* hexagonal Zr₂RuC (space group P6₃/mmc, No. 194): DFT (PBEsol) resistivity ρ at 300 K 60.0 uOhm cm
* tetragonal NbCuRhAl (space group P4mm, No. 99): DFT (PBEsol) resistivity ρ at 300 K 27.3 uOhm cm
* kotulskite (PdTe) (space group P63/mmc): DFT (PBEsol) resistivity ρ at 300 K 21.6 uOhm cm; vs measured: resistivity 61.7 μΩ cm (NiAs-type hexagonal, single crystal, 300 K, four-probe resistivity)
* LaS (space group P63/mmc): DFT (PBEsol) resistivity ρ at 300 K 40.7 uOhm cm; vs measured: LaS (Fm-3m): resistivity 25 μΩ cm (295 K)
* B2 CoAl (space group Pm-3m), +1.6% biaxial strain in the (001) plane, other dimensions held: DFT (PBEsol) resistivity ρ at 300 K 4.3 uOhm cm; vs measured: unstrained CoAl (Pm-3m): resistivity 16.6 μΩ cm
* tetragonal TiHfCO (space group P4/mmm, No. 123), lattice parameters set to TiHfCN values: DFT (r2SCAN) resistivity ρ at 300 K 24.9 uOhm cm
* rock-salt ScAs (space group Fm-3m), +2% biaxial strain in the (001) plane: DFT (PBEsol) resistivity ρ at 300 K 16.4 uOhm cm; vs measured: unstrained ScAs (Fm-3m): resistivity 219 μΩ cm (powder, 300 K, four-lead)
* tetragonal HfTi₂N₃ (space group I4/mmm, No. 139): DFT (PBEsol) resistivity ρ at 300 K 24.1 uOhm cm
* LaRu2Si2 (space group I4/mmm): DFT (PBEsol) resistivity ρ at 300 K 15.4 uOhm cm
* cubic RhAl₃ (space group Pm3̄m, No. 221): DFT (r2SCAN) resistivity ρ at 300 K 12.0 uOhm cm
* YNi2B2C (space group I4/mmm), -1% biaxial strain in the (001) plane: DFT (PBEsol) resistivity ρ at 300 K 31.6 uOhm cm; vs measured: unstrained YNi2B2C (I4/mmm): resistivity 36 μΩ cm (single crystal, 300 K)
* Cu, +0.8% equibiaxial strain in (001): DFT (r2SCAN) resistivity ρ at 300 K 1.7 uOhm cm; vs measured: unstrained Cu (Fm-3m): resistivity 1.67 μΩ cm (pure copper)
* alpha′-Ag₃In (space group Pm3̄m, No. 221), -1.5% equibiaxial strain in (001): DFT (PBEsol) (remark: doubtful: the k-mesh, or the interpolation on it, may be too coarse) resistivity ρ at 300 K 5.2 uOhm cm
* AlB2-type HfB₂, at 5 GPa: DFT (r2SCAN) resistivity ρ at 300 K 4.6 uOhm cm; vs measured: HfB2 (P6/mmm) at ambient pressure: resistivity 10 μΩ cm
* α-Ca: DFT (PBEsol) resistivity ρ at 300 K 9.7 uOhm cm; vs measured: resistivity 3.6 μΩ cm (298 K, conductivity)
* NaCl-type LaTe, -1.5% equibiaxial strain in (111): DFT (r2SCAN) resistivity ρ at 300 K 27.5 uOhm cm; vs measured: unstrained LaTe (NaCl type, Fm-3m): resistivity 50 μΩ cm
* orthorhombic HfTiC (space group Cmmm, No. 65): DFT (PBEsol) resistivity ρ at 300 K 24.7 uOhm cm
* Ta (space group Im-3m), +1.5% biaxial strain in the (001) plane, other dimensions held: DFT (PBEsol) resistivity ρ at 300 K 14.1 uOhm cm; vs measured: unstrained Ta (bcc, Im-3m): resistivity 12.3 μΩ cm
* hexagonal MoP (space group P6̄m2, No. 187), uniaxial strain ε = +1.5% along [11̄00]: DFT (r2SCAN) resistivity ρ at 300 K 11.5 uOhm cm
* rhombohedral Li₃Ga₂ (space group R3̄m, No. 166), +3.6% shear, axes [0001] and [112̄0]: DFT (PBEsol) resistivity ρ at 300 K 11.7 uOhm cm
* ZrCu (space group P4/nmm): DFT (r2SCAN) resistivity ρ at 300 K 19.2 uOhm cm; vs measured: ZrCu (amorphous): resistivity 178 μΩ cm (metallic glass)
* CrB-type NbB: DFT (PBEsol) resistivity ρ at 300 K 9.0 uOhm cm; vs measured: resistivity 64.5 μΩ cm (CrB type, 298 K)
* rutile IrO₂, +2.4% equibiaxial strain in (001): DFT (PBEsol) resistivity ρ at 300 K 9.5 uOhm cm; vs measured: unstrained IrO2 (P42/mnm): resistivity 50 μΩ cm (300 K)
* AlB2-type YB2 (space group P6/mmm), -2.4% biaxial strain in the (0001) plane: DFT (r2SCAN) resistivity ρ at 300 K 13.0 uOhm cm; vs measured: unstrained YB2 (P6/mmm): resistivity 39 μΩ cm (298 K)
* trigonal TiNbC₂ (space group P3̄m1, No. 164): DFT (PBEsol) resistivity ρ at 300 K 44.7 uOhm cm
* trigonal AgCuSb₂ (space group P3̄m1, No. 164): DFT (PBEsol) resistivity ρ at 300 K 15.5 uOhm cm
* hexagonal MoRu₃ (space group P6̄m2, No. 187): DFT (r2SCAN) resistivity ρ at 300 K 17.9 uOhm cm
* Ag: DFT (PBEsol) resistivity ρ at 300 K 1.6 uOhm cm; vs measured: resistivity 1.6 μΩ cm (300 K)
* alpha-Ti (space group P6₃/mmc, No. 194): DFT (PBEsol) resistivity ρ at 300 K 50.8 uOhm cm; vs measured: resistivity 42 μΩ cm (α, hcp, 293 K)
* tetragonal TiMo₂ (space group I4/mmm, No. 139): DFT (PBEsol) resistivity ρ at 300 K 8.4 uOhm cm
* tetragonal In (space group I4/mmm, No. 139), uniaxial strain ε = +3% along [100]: DFT (PBEsol) (remark: doubtful) resistivity ρ at 300 K 8.3 uOhm cm; vs measured: unstrained In (I4/mmm): resistivity 8.2 μΩ cm (273 K)
* tetragonal TiNbCN (space group I4₁md, No. 109): DFT (r2SCAN) resistivity ρ at 300 K 24.0 uOhm cm